Computed values

(10-10)-oriented 2H-silicon carbide surface, 13.3 Å layer with hydrogen surface passivation by LDA → surface formation energy with respect to the bulk and H2 molecules -0.105 J m-2
2H-tungsten disulfide [P6_3/mmc, No. 194], atomically thin sheet, 1-layer by BLYP → E_vac − E_VBM 5.47 eV; vs lab value: WS2 (R3m): ionisation energy = 5.74 eV (film, 1 layer)
PtCu4 [R-3m, No. 166], neutral Pt vacancy, 35-atom simulation cell by LDA → density of states within about 0.4 eV of the Fermi energy 0.354 states/eV per atom
Ge3N4 [I-43d], neutral N vacancy, 28-atom cell by PBEsol (remark: doubtful) → net μ_spin per cell 0.926 μ_B
BiSbTe3, sheet by PBE → unit-cell edge length a 4.366 Å, lattice constant b 7.576 Å, out-of-plane distance between the outermost atoms 7.508 Å
(110)-oriented half-Heusler YNiBi surface, 13.5 Å slab by PBEsol → electron work function 3.58 eV
(010)-oriented o-zirconium ruthenium phosphide surface, 5.8 Å slab by r2SCAN → electron work function 4.02 eV
FeNi3ZnAl3 [P4mm], (110) surface, 6.2 Å film by PBE → surface energy 1.66 J m-2
MnFePd3Ni3 [P-4m2, No. 115], neutral Mn vacancy, 32-atom host supercell, chemical potentials taken from the elemental phases by PBEsol → E_f 1.81 eV
MoSSe [P-3m1, No. 164], atomically thin sheet, 2 ML by HSE06@PBE → calculated lowest direct band-gap energy E_dir 2.290 eV
ZrSnO4 [I4_1/amd, No. 141] by PBE → heat of formation -2.31 eV/atom
pyrite-type silicon diarsenide [Pa-3, No. 205] by r2SCAN → density of states within about 0.4 eV of the Fermi energy 0.151 states/eV per atom
TiNbO4 [I-4m2] by PBEsol → maximum atom-resolved spin moment 0.392 μ_B
MgZnSnGeO6 [R3], In substituting for Zn, 1 in 4 by AM05 (remark: doubtful: it includes the strain energy of another functional's geometry) → energy of substitution 1.20 eV
(0001)-oriented Ru3Ga surface [P6_3/mmc, No. 194], 8.6 Å slab by LDA (remark: doubtful: it includes the strain energy of another functional's geometry) → surface energy 2.13 J m-2
Mg2Zn3S5 [R3m], In substituting for Mg (site 2 of 2), 1 in 8 by r2SCAN → energy of substitution 3.23 eV
Ge2N2O [Cmc21], (010) surface, 8.7 Å film by PBE → E_vac − E_VBM 6.57 eV
CaMg2, (10-10)-oriented slab, thickness ≈ 11 Å, Ba substituted for the outermost Ca by PBE → calculated band gap 0.00 eV
KRbSr2Cl6 [Cmmm, No. 65] by LDA (remark: doubtful: it includes the strain energy of another functional's geometry) → E_mix (ref. RbSrCl3 and KSrCl3, both P4/mbm) 0.444 meV atom⁻¹
Nb3W3C5 [Cm, No. 8], substitutional Sc impurity at the Nb site (site 1 of 2), Sc doping level: 16.7% by PBE → density of states within about 0.4 eV of the Fermi energy 0.363 states/eV per atom
MoCrC2 [P-3m1, No. 164], neutral Mo vacancy, 36-atom host supercell, chemical potentials taken from the elemental phases by PBEsol → E_f 5.43 eV
Mo2Te3S [Cm, No. 8], substitutional P impurity at the Te site (site 3 of 6), P doping level: 16.7% by r2SCAN+rVV10 → unit-cell edge length a 27.38 Å, lattice constant b 3.421 Å, c-axis lattice parameter 5.922 Å, mean dopant-site bond length (CN = 3) 2.408 Å, ΔV/V (per-atom volumes) -5.576 %
(110)-oriented orthorhombic ytterbium dihydride surface, 7.4 Å slab by PBEsol (remark: 4f levels left out) → calculated band gap 2.66 eV
(11-20)-oriented wurtzite magnesium telluride surface, 13.7 Å slab by r2SCAN+rVV10 → electron affinity χ 2.94 eV
(001)-oriented TiNiGe surface [Pnma, No. 62], 10.6 Å slab by MACE-MPA-0+D3(BJ) (machine-learned potential) → surface energy 2.89 J m-2
BiSbS3, atomically thin sheet by PBEsol+D3(BJ) (remark: doubtful: it includes the strain energy of another functional's geometry) → heat of formation -0.33 eV/atom
(11-20)-oriented lanthanum yttrium oxide surface [P3m1, No. 156], 5.7 Å slab by WC → E_vac − E_VBM 3.65 eV
rock-salt InP [Fm-3m] by r2SCAN → unit-cell edge length a 5.495 Å
Cs4F2ICl [P4/m, No. 83], substitutional Se impurity at the Cl site, on 1 of 4 sublattice sites by HSEsol → calculated maximum gap around the Fermi energy 2.838 eV, calculated HOMO-LUMO gap 1.239 eV, net μ_spin per cell 1 μ_B, maximum atom-resolved spin moment 0.512 μ_B
(001)-oriented HfPtSi surface [Pnma, No. 62], 11.3 Å slab by PET-OMAD-S (machine-learned potential) → surface energy 2.40 J m-2
(111)-oriented IrAl3 surface [Pm-3m, No. 221], 13.3 Å slab by PBEsol (remark: doubtful: the k-mesh, or the interpolation on it, may be too coarse) → surface energy 1.06 J m-2
Mg3ZnO4 [Pm-3m], In substituting for Mg, 1 in 12 by r2SCAN+D3(BJ) (remark: doubtful) → net μ_spin per cell 0.366 μ_B, maximum atom-resolved spin moment 0.032 μ_B